Computed values

In2GaAlSiTe4 (P-3m1)
functional: r²SCAN+rVV10
mean atomic volume: 31.5 Å³/atom

YAgO₂ (No. 166)
functional: r2SCAN
mean atomic volume: 14.2 Å³/atom

MgI2 (Ibam)
functional: HSE06
mean atomic volume: 53.3 Å³/atom
experiment: MgI2 (P-3m1): volume 34.18 Å³/atom (150 K, diffraction)

Y₃CO (No. 5)
functional: r2SCAN
mean atomic volume: 18.8 Å³/atom